crystal	symmetry	case	theory	remark	result	lab value
Hf2ZrS6	P-3m1	+1.5% uniaxial strain along [1-100], other dimensions held	PBE+D3(BJ)	-	static ε_r 32.9	-
alpha-AlH3	-	under biaxial strain of -0.8% in the (0001) plane	MACE-MPA-0 (machine-learned potential)	-	E_strain 0.267 meV atom⁻¹; average in-plane stress (σ_xx + σ_yy)/2 (tensile > 0) -0.611 GPa	-
LuLa4Sc3Si4	#12	uniaxially strained by -1% along [001]	PBE	-	electronic density of states near the Fermi level (within about 0.4 eV) 1.058 states/eV per atom	-
Co2NiIn3	#164	-	TPSS	doubtful: it includes the strain energy of another functional's geometry	formation energy 0.03 eV per atom	-
Al4B4N7P	Pm	-	TPSS	doubtful: it includes the strain energy of another functional's geometry	formation energy -0.75 eV per atom	-
Cu6Ir3Pt	#187	under biaxial strain of +2.4% in the (0001) plane	AM05	-	electronic density of states near the Fermi level (within about 0.2 eV) 1.006 states/eV per atom	-
MnRu2Co	#44	-	r²SCAN	-	electronic density of states near the Fermi level (within about 0.2 eV) 0.932 states/eV per atom; mean magnitude of the group velocity on the Fermi surface 3.001 10⁵ m/s; spin polarization near the Fermi level -7.06 %; largest single-site spin moment (m_max) 3.215 μB	-
AuBi3	P4/mmm	-	PBE	-	cell volume per atom 31.7 Å^3/atom	-
2H-MoS2	#194	at 0.5 GPa	LDA	-	computed lowest direct bandgap 1.670 eV	-
2H-SiGe	-	-	r²SCAN	doubtful: it includes the strain energy of another functional's geometry	formation energy 0.04 eV per atom	-
TaRuSi	Ima2	-1% biaxial strain in the (001) plane	r²SCAN	-	cell length a 7.190 Å; unit-cell parameter b 11.04 Å; unit-cell parameter c 6.535 Å; mass per unit volume 11.92 g/cc; mean distance to the closest neighbouring atom 2.495 Å; minimum first-shell distance around Ta 2.562 Å	TaRuSi (orthorhombic TiFeSi type, Ima2): a = 7.132, b = 11.292, c = 6.547 Å (300 K, powder XRD, on the paper's own axes)
ScGe2SbTe5	#156	under biaxial strain of -1% in the (0001) plane	rev-vdW-DF2	-	computed lowest direct bandgap 0.389 eV	-
2H-CuInO2	P63/mmc	-	r²SCAN	-	C33 349.6 GPa; C44 18.79 GPa; VRH Poisson's ratio 0.371; longitudinal sound velocity v_l (polycrystalline) 5.501 km/s; isotropic aggregate V_S 2.490 km/s; Debye temperature from elastic constants 349.5 K	-
KHgCl3	Pm-3m	-	PBE	-	cell volume per atom 30.4 Å^3/atom	-
Li2MnNbO4	#74	under biaxial strain of -0.75% in the (010) plane	PBE	-	electronic density of states near the Fermi level (within about 0.4 eV) 0.202 states/eV per atom; spin polarization near the Fermi level -25.74 %; largest single-site spin moment (m_max) 3.961 μB; E_strain 0.741 meV atom⁻¹; average in-plane stress (σ_xx + σ_yy)/2 (tensile > 0) -1.483 GPa	-
CsCl-type IrAl	-	-	PBEsol	doubtful	electronic density of states near the Fermi level (within about 0.2 eV) 0.238 states/eV per atom	-
Pd2IrNiGe2	#187	-	MACE-MPA-0 (machine-learned potential)	-	formation energy -0.27 eV per atom	-
ScIn3O6	#146	uniaxially strained by -2% along [0001]	PBEsol	-	E_strain 2.603 meV atom⁻¹; uniaxial tensile stress (negative in compression) -3.091 GPa	-
Li2VSe2	#115	-	LDA	-	net magnetization 0.58 μB/atom	-
Zn2SeTe	#156	-	AM05	-	orientationally averaged effective hole mass (harmonic average) 0.247 m_e; G_H 23.79 GPa; E_VRH 63.18 GPa; C11 93.62 GPa; C12 47.15 GPa	-
Y2O3	R-3c	-	PBEsol	-	lowest Γ-point phonon frequency excluding acoustic modes (imaginary reported as negative) 151.8 cm^-1; mean clamped-ion dielectric constant 4.221; static refractive index n(0) averaged over directions 2.054; n_e − n_o -0.058	Y2O3 (Ia-3): electronic permittivity = 3.7 (square of refractive index), refractive index = 1.92 (mean index)
Ba2S3	#109	uniaxially strained by +4.5% along [001]	PBEsol	-	orientationally averaged effective hole mass (harmonic average) 1.339 m_e; E_strain 8.817 meV atom⁻¹; uniaxial tensile stress (negative in compression) 2.202 GPa	-
MnFe2CoNi8	#123	-	PBE	-	electronic density of states near the Fermi level (within about 0.4 eV) 0.902 states/eV per atom; spin polarization near the Fermi level -37.98 %; largest single-site spin moment (m_max) 3.144 μB	-
MgGeO3	#12	-	PBE	-	computed lowest direct bandgap 3.002 eV	MgGeO3 (Pbca): optical gap = 5.68 eV (polycrystal, 295 K, diffuse reflectance)
Zn2SSe	#115	-	PBE	-	mass per unit volume 4.596 g/cc; mean distance to the closest neighbouring atom 2.400 Å; cell length a 3.954 Å; unit-cell parameter c 5.589 Å; shortest interatomic distance involving Zn 2.379 Å	-
SnO2	#154	-	GLLB-SC	-	computed energy gap 4.11 eV	SnO2 (P42/mnm): band gap = 3.6 eV (300 K, optical)
Ti2Ru3RhAl2	#123	under biaxial strain of -1% in the (001) plane	SCAN	-	electronic density of states near the Fermi level (within about 0.2 eV) 0.281 states/eV per atom	-
BeTaMoNi3	P-3m1	-	PBE	-	net magnetization 0.00 μB/atom	-
SnGe2SiO8	#12	-	PBE	-	computed energy gap 2.25 eV	-
In3Ga2BN6	#156	at 7.5 GPa	PET-OMAD-S (machine-learned potential)	-	cell volume per atom 12.0 Å^3/atom	-
ZrSiS	#129	-	optB88-vdW	-	bulk modulus K 130 GPa	bulk modulus = 141 GPa (tetragonal PbFCl-type, high-pressure synchrotron XRD)
Mo3IrCuAl3	#156	+2% biaxial strain parallel to (0001), zero out-of-plane strain	PBEsol	-	mean distance to the closest neighbouring atom 2.595 Å; minimum first-shell distance around Al 2.501 Å; maximum distance from Al to its first-shell neighbors 3.181 Å	-